Simulation summary

crystal & space group & case & lab value & method & remark & result \\
\hline
Hf3Pd2Al3 & P-62m & - & - & PBEsol & - & D(E) averaged from about 0.4 eV below to about 0.4 eV above EF 0.578 states/eV per atom \\
Ti2PBi & P63/mmc & C at the P position (CP), 1 out of 8 & - & HSEsol & - & D(E) averaged from about 0.4 eV below to about 0.4 eV above EF 0.418 states/eV per atom \\
Sr2Ir3CuGa4 & P-4m2 & neutral B interstitial (B_i), cell size N_atoms = 30 & - & r2SCAN & - & D(E) averaged from about 0.4 eV below to about 0.4 eV above EF 0.443 states/eV per atom \\
ordered W0.125Mo0.875 & R-3m & neutral Mo vacancy (VMo) (site 1 of 3), cell size N_atoms = 32 & - & HSE06 & doubtful & D(E) averaged from about 0.4 eV below to about 0.4 eV above EF 0.450 states/eV per atom \\
TiF3 & Pm-3m & Cl substituting for F, 1 in 24 & - & HSE06 & - & D(E) averaged from about 0.4 eV below to about 0.4 eV above EF 0.000 states/eV per atom; total spin magnetic moment of the cell 8 Bohr magnetons; highest spin moment of any atom 0.791 Bohr magnetons \\
Mg3Au4Sn & Im-3m & Ga at the Sn position (GaSn), 1 out of 4 & - & HSE06 & - & D(E) averaged from about 0.4 eV below to about 0.4 eV above EF 0.245 states/eV per atom \\
B2 NiMn & Pm-3m & Hf substituting for Ni, 1 in 16 & - & r2SCAN & - & D(E) averaged from about 0.4 eV below to about 0.4 eV above EF 0.477 states/eV per atom; spin polarization near EF -30.31 %; total spin magnetic moment of the cell 72.58 Bohr magnetons; highest spin moment of any atom 3.840 Bohr magnetons \\
Ni2HfGe2 & I4/mmm & Cu at the Ni position (CuNi), 25% Cu-doped & - & revTPSS & - & D(E) averaged from about 0.4 eV below to about 0.4 eV above EF 0.475 states/eV per atom \\
Ta8VN9 & Cc & middle pair & - & PBEsol & - & D(E) averaged from about 0.4 eV below to about 0.4 eV above EF 0.085 states/eV per atom \\
ordered Zr0.5Ti0.5Te2 & P2/m & Fe at the Ti position (FeTi), 1 out of 4 & - & r2SCAN & - & D(E) averaged from about 0.4 eV below to about 0.4 eV above EF 0.389 states/eV per atom; spin polarization near EF 4.43 %; total spin magnetic moment of the cell 4.614 Bohr magnetons; highest spin moment of any atom 3.567 Bohr magnetons \\
TaNbRu4Rh2 & Pmm2 & neutral Nb vacancy, 32-atom cell & - & HSE06 & - & D(E) averaged from about 0.4 eV below to about 0.4 eV above EF 0.772 states/eV per atom \\
VAu2 & Cmcm & - & - & LDA & - & D(E) averaged from about 0.4 eV below to about 0.4 eV above EF 1.187 states/eV per atom; spin polarization near EF 46.05 %; highest spin moment of any atom 1.300 Bohr magnetons \\
ordered Ta0.5Nb0.5N & P3m1 & Ti at the Nb position (TiNb) (site 4 of 4), 8.33% Ti-doped & - & r2SCAN & - & D(E) averaged from about 0.4 eV below to about 0.4 eV above EF 0.209 states/eV per atom \\
VGeO4 & I-4 & neutral Ge vacancy, 30-atom cell & - & PBEsol & - & D(E) averaged from about 0.4 eV below to about 0.4 eV above EF 0.154 states/eV per atom; spin polarization near EF 48.44 %; total spin magnetic moment of the cell 1 Bohr magnetons; highest spin moment of any atom 0.684 Bohr magnetons \\
FeIrB & Fdd2 & - & - & r2SCAN & - & D(E) averaged from about 0.4 eV below to about 0.4 eV above EF 0.475 states/eV per atom; spin polarization near EF -53.86 %; highest spin moment of any atom 2.975 Bohr magnetons \\
Li2MnZrSe4 & P2/m & - & - & PBEsol & not the ground state & D(E) averaged from about 0.4 eV below to about 0.4 eV above EF 0.257 states/eV per atom; spin polarization near EF 29.95 %; highest spin moment of any atom 4.189 Bohr magnetons \\
PtNb2S6 & - & neutral Nb vacancy (VNb) in a sheet, cell size N_atoms = 27 & - & MS-B86bl & doubtful: the average over energy may be far from the value at the Fermi level itself, and can even change the other way & D(E) averaged from about 0.4 eV below to about 0.4 eV above EF 0.170 states/eV per atom \\
Heusler TiCo2Al & - & - & ordered moment 0.35 μB (for Co) & rev-vdW-DF2 & - & D(E) averaged from about 0.4 eV below to about 0.4 eV above EF 0.597 states/eV per atom; spin polarization near EF 38.24 %; highest spin moment of any atom 0.570 Bohr magnetons \\
Ti2C & I41/amd & Zn substituting for Ti, 1 in 16 & - & PBEsol & - & D(E) averaged from about 0.4 eV below to about 0.4 eV above EF 0.603 states/eV per atom \\
Ta2Pt9Al & P4/mmm & - & - & HISS & - & D(E) averaged from about 0.4 eV below to about 0.4 eV above EF 0.441 states/eV per atom \\
Nb2Pt3 & C2/m & Ag substituting for Pt (next to 8 Nb and 4 Pt), 1 in 21 & - & PBEsol & - & D(E) averaged from about 0.4 eV below to about 0.4 eV above EF 0.630 states/eV per atom \\
Zr3S & Cmcm & Cl substituting for S, 1 in 6 & - & HSEsol & - & D(E) averaged from about 0.4 eV below to about 0.4 eV above EF 0.511 states/eV per atom \\
TiMo3S6Se2 & Pmm2 & - & - & HSE12 & - & D(E) averaged from about 0.4 eV below to about 0.4 eV above EF 0.172 states/eV per atom \\
Ti2TaNbC4 & I4/mmm & - & - & r2SCAN-L & - & D(E) averaged from about 0.4 eV below to about 0.4 eV above EF 0.302 states/eV per atom \\
MgZr4InC2 & P-6m2 & Zn substituting for In, 1 in 4 & - & PBEsol & - & D(E) averaged from about 0.4 eV below to about 0.4 eV above EF 0.617 states/eV per atom \\
Ti2TlC MAX phase & - & Si at the C position (SiC), 1 out of 8 & - & HSE06 & - & D(E) averaged from about 0.4 eV below to about 0.4 eV above EF 0.272 states/eV per atom \\
Sr2Mg4InGe3 & P-4m2 & neutral Ge-on-Mg antisite defect (GeMg) (site 2 of 3), cell size N_atoms = 30 & - & HSE06 & - & D(E) averaged from about 0.4 eV below to about 0.4 eV above EF 0.193 states/eV per atom \\
MoP2 (molybdenum diphosphide) & Cmc21 & - & - & LDA & - & D(E) averaged from about 0.4 eV below to about 0.4 eV above EF 0.174 states/eV per atom \\
WMn2Pt9 & P4/mmm & - & - & r2SCAN & - & D(E) averaged from about 0.4 eV below to about 0.4 eV above EF 0.650 states/eV per atom; spin polarization near EF 19.44 %; highest spin moment of any atom 4.166 Bohr magnetons \\
Pt4S3Se4Te & P1 & As at the S position (AsS) (site 2 of 3), 1 out of 6 & - & rVV10 & - & D(E) averaged from about 0.4 eV below to about 0.4 eV above EF 0.253 states/eV per atom \\
MgTi4S8 & R-3m & - & - & LDA & - & D(E) averaged from about 0.4 eV below to about 0.4 eV above EF 0.477 states/eV per atom \\
MoIr2Rh & Cmcm & Cu at the Rh position (CuRh), 1 out of 8 & - & vdW-DF-cx & - & D(E) averaged from about 0.4 eV below to about 0.4 eV above EF 0.722 states/eV per atom \\